Calculated properties

montroydite (mercury monoxide), +1.12% shear strain between [100] and [001] | vdW-DF-cx (remark: doubtful: it relaxed to a cell whose proportions differ from the given one's by over 8%) | lowest optical phonon at the zone centre (negative if imaginary): 41.05 cm⁻¹
H5NCl2 (Imm2), at 2 GPa | HSE06+D3 | lowest optical phonon at the zone centre (negative if imaginary): 110.9 cm⁻¹
LiSrRhF6 (P312) | PET-MAD-S 1.6 (machine-learned potential) | lowest optical phonon at the zone centre (negative if imaginary): 106.9 cm⁻¹
SnAu (P6/mmm) | r2SCAN meta-GGA | lowest optical phonon at the zone centre (negative if imaginary): -40.35 cm⁻¹
AuRb4Cl3 (Cmmm) | MACE-MPA-0 (machine-learned potential) | lowest optical phonon at the zone centre (negative if imaginary): 34.11 cm⁻¹
Al5P4Sb (R3m) | PET-OMAD-S (machine-learned potential) | lowest optical phonon at the zone centre (negative if imaginary): 45.71 cm⁻¹ | mean lattice thermal conductivity at 300 K: 24.75 W/(m K) | lattice thermal conductivity across the c axis at 300 K: 31.71 W/(m K) | mean lattice thermal conductivity at 300 K with a single isotope of each element: 24.89 W/(m K)
ZnHg3STe3 (R3m) | DFT-LDA | lowest optical phonon at the zone centre (negative if imaginary): 17.49 cm⁻¹
AgNi6Sb (P-6m2) | SevenNet-l3i5 (machine-learned potential) | lowest optical phonon at the zone centre (negative if imaginary): 89.36 cm⁻¹
plumbous oxide (PbO) (Pnma), at 3 GPa | rev-vdW-DF2 (remark: doubtful) | lowest optical phonon at the zone centre (negative if imaginary): 16.99 cm⁻¹
AlCdCrF6 (P312) | SevenNet-l3i5 (machine-learned potential) (remark: doubtful: it relaxed to a cell whose proportions differ from the given one's by over 8%) | lowest optical phonon at the zone centre (negative if imaginary): 24.30 cm⁻¹
PtTeSe4 (C2/m) | r2SCAN+rVV10 | lowest optical phonon at the zone centre (negative if imaginary): 71.93 cm⁻¹
alpha-TeO2 (P41212), +2.4% uniaxial strain along [100] | DFT (PBEsol) | lowest optical phonon at the zone centre (negative if imaginary): 65.21 cm⁻¹ | mean electronic relative permittivity: 5.999 | long-wavelength refractive index (mean over directions): 2.449; vs experiment: unstrained TeO2 (P41212): refractive index 2.35; unstrained TeO2 (alpha, tetragonal paratellurite, P41212): electronic permittivity 5.38 (single crystal, along c, 300 K, FT-IR reflectance)
Li3BrICl (Cc), +1.5% biaxial strain in the (100) plane, other dimensions held | r2SCAN meta-GGA | lowest optical phonon at the zone centre (negative if imaginary): 38.81 cm⁻¹ | mean electronic relative permittivity: 2.719 | long-wavelength refractive index (mean over directions): 1.649
SnGe (P3m1), +1.5% biaxial strain in the (11-20) plane, other dimensions held | r2SCAN meta-GGA | lowest optical phonon at the zone centre (negative if imaginary): 37.86 cm⁻¹
Ru2LaGeAs (I4mm) | HSE06 hybrid DFT | lowest optical phonon at the zone centre (negative if imaginary): 113.9 cm⁻¹
Pb4PtPd3 (Pm), on the lattice of Pd3PtSn4 | r2SCAN meta-GGA | lowest optical phonon at the zone centre (negative if imaginary): 51.01 cm⁻¹
Ru3Ta (P63/mmc) | SevenNet-l3i5 (machine-learned potential) | lowest optical phonon at the zone centre (negative if imaginary): 34.19 cm⁻¹
GaPt3Ba2 (Pmm2) | HSE06 hybrid DFT | lowest optical phonon at the zone centre (negative if imaginary): 46.88 cm⁻¹
IrZr2 (I4/mcm), +1.5% shear strain between [100] and [001] | r2SCAN meta-GGA | lowest optical phonon at the zone centre (negative if imaginary): 83.58 cm⁻¹
W7Cr2V3 (Immm), +3.6% biaxial strain in the (100) plane, other dimensions held | PET-OMAD-S (machine-learned potential) | lowest optical phonon at the zone centre (negative if imaginary): 103.4 cm⁻¹
SnCa2Te3 (Immm), +2% uniaxial strain along [010] | r2SCAN meta-GGA | lowest optical phonon at the zone centre (negative if imaginary): -44.53 cm⁻¹ | mean electronic relative permittivity: 10.34 | long-wavelength refractive index (mean over directions): 3.216
VAl2W3 (P4/mmm) | DFT (PBEsol) | lowest optical phonon at the zone centre (negative if imaginary): 102.2 cm⁻¹
Zr4Si2CN (P-3m1) | DFT (PBEsol) | lowest optical phonon at the zone centre (negative if imaginary): 86.97 cm⁻¹ | resistivity from phonons at 300 K (in the basal plane): 21.85 μΩ cm | resistivity from phonons at 300 K (along c): 35.68 μΩ cm | electron-phonon coupling constant λ: 0.559 | electrons' mean free path at 300 K: 5.562 nm
K3GeSe3 (C2/m), -2.4% biaxial strain in the (010) plane | DFT (PBEsol) | lowest optical phonon at the zone centre (negative if imaginary): 49.70 cm⁻¹ | mean electronic relative permittivity: 4.652 | long-wavelength refractive index (mean over directions): 2.157